DFT-PBEsol run on CGeSiSn (space group R3m, No. 160), -2% axial strain in the [0001] direction finished: calculated energy band gap = 0.0 eV
HSE06@PBE run on Al3La2O9Y (space group P4/mmm, No. 123), under biaxial strain of +1.5% in the (001) plane finished: calculated Eg (direct) = 5.136 eV
DFT-PBE run on AlNbO4 (space group P-4m2), at 4 GPa finished: calculated energy band gap = 2.2 eV
LDA (VWN) run on Ag6InSn (space group P4/mmm) (remark: doubtful) finished: near-Fermi-level density of states (DOS, window half-width ≈ 0.2 eV) = 0.346 states/eV per atom
SevenNet-l3i5 (machine-learned potential) run on FeI6Sr2 (space group Fm-3m, No. 225) finished: heat of formation = -1.0 eV atom⁻¹
DFT-PBE run on WS2 (space group P63/mmc) finished: hole eff. mass (directional harmonic avg.) = 0.621 mₑ [experiment: WS2 (single layer, P63/mmc): hole mass 0.4 m_e (monolayer, film, 110 K, ARPES)]
PET-OMat-S (machine-learned potential) run on Si2GeSn (space group P-4m2), +2.4% biaxial strain in the (001) plane, other dimensions held (remark: without LO-TO splitting) finished: maximum zone-center phonon frequency (no LO-TO splitting) = 346 cm-1
PET-OMAD-S+D3(BJ) (machine-learned potential) run on AgIO4 (space group I-42m, No. 121) finished: average volume per atom = 15 Å^3/atom [experiment: AgIO4 (I41/a): volume 14.51 Å³/atom (diffraction)]
MACE-MPA-0 (machine-learned potential) run on La2LuScO6 (space group Pm) finished: heat of formation = -3.6 eV atom⁻¹
Stillinger-Weber (force field) run on Cd3Hg3SeTe5 (space group Cm, No. 8), +2% axial strain in the [100] direction finished: average volume per atom = 33 Å^3/atom
DFT-PBEsol run on GeRu (space group Pm-3m, No. 221), +1.2% axial strain in the [001] direction (remark: without LO-TO splitting) finished: maximum zone-center phonon frequency (no LO-TO splitting) = 168 cm-1
DFT-r2SCAN run on C4Ge4Si5Sn3 (space group P3m1, No. 156), P = 10 GPa finished: length of lattice vector a = 3.537 Å, lattice constant c = 24.05 Å, crystallographic density Dx = 5.322 g/cm3, ⟨dNN⟩ = 2.116 Å, shortest C–neighbor distance in the first coordination shell = 1.865 Å, longest C bond length in the first coordination shell = 2.166 Å